trigonal ordered In0.5Al0.5N (P3m1) by PBEsol => arithmetic mean of the Voigt and Reuss shear moduli 75.61 GPa, Hill Young's modulus EH 196.4 GPa, elastic tensor component C11 263.4 GPa, elastic tensor component C12 110.2 GPa, elastic tensor component C13 96.85 GPa
perovskite potassium zinc fluoride (Pm-3m) by LDA => arithmetic mean of the Voigt and Reuss shear moduli 40.94 GPa, Hill Young's modulus EH 107.6 GPa, elastic tensor component C11 166.9 GPa, elastic tensor component C12 61.59 GPa, elastic tensor component C44 34.57 GPa; vs expt.: shear modulus 39.2 GPa (perovskite, 295 K, Hill average of measured single-crystal constants, ultrasonic pulse), C11 134.5 GPa, C12 52.7 GPa, C44 38.1 GPa
Cu3Au-type PtCu3, at 3 GPa by PET-OMAD-S (machine-learned potential) => arithmetic mean of the Voigt and Reuss shear moduli 63.64 GPa, Hill Young's modulus EH 171.9 GPa, elastic tensor component C11 237.6 GPa, elastic tensor component C12 169.0 GPa, elastic tensor component C44 96.12 GPa, VRH Poisson's ratio 0.351
cubic cesium tin(IV) iodide (Fm-3m) by optB88-vdW => arithmetic mean of the Voigt and Reuss shear moduli 6.15 GPa, Hill Young's modulus EH 16.04 GPa, elastic tensor component C11 18.01 GPa, elastic tensor component C12 11.34 GPa, elastic tensor component C44 9.27 GPa, VRH Poisson's ratio 0.303
4H-Ag (P63/mmc) by PET-OMAD-S (machine-learned potential) => arithmetic mean of the Voigt and Reuss shear moduli 44.45 GPa, Hill Young's modulus EH 117.9 GPa, elastic tensor component C11 176.9 GPa, elastic tensor component C12 83.23 GPa, elastic tensor component C13 77.40 GPa, elastic tensor component C33 187.5 GPa; vs expt.: Ag (Fm-3m): shear modulus 28.6 GPa, Young's modulus 75.8 GPa (298 K)
tetragonal VTaO4 (I-4m2) by MACE-MPA-0 (machine-learned potential) => arithmetic mean of the Voigt and Reuss shear moduli 47.28 GPa, Hill Young's modulus EH 127.8 GPa, elastic tensor component C11 317.5 GPa, elastic tensor component C12 123.8 GPa, elastic tensor component C13 105.2 GPa, elastic tensor component C33 131.6 GPa
monoclinic ordered Zn0.75Cd0.25Se (Cm) by PET-OMAD-S (machine-learned potential) => arithmetic mean of the Voigt and Reuss shear moduli 22.88 GPa, Hill Young's modulus EH 60.71 GPa, Γ-point frequency of the computational cell's topmost phonon branch 214.2 cm^-1, energy relative to the composition-weighted average of CdSe and ZnSe in their P63mc forms 14.84 meV/atom, VRH Poisson's ratio 0.327, polycrystalline longitudinal sound velocity 4.039 km/s
cubic LiGa3 (Pm-3m) by PET-OMAD-S (machine-learned potential) => arithmetic mean of the Voigt and Reuss shear moduli 16.51 GPa, Hill Young's modulus EH 45.67 GPa, elastic tensor component C11 93.26 GPa, elastic tensor component C12 50.95 GPa, elastic tensor component C44 13.98 GPa, VRH Poisson's ratio 0.383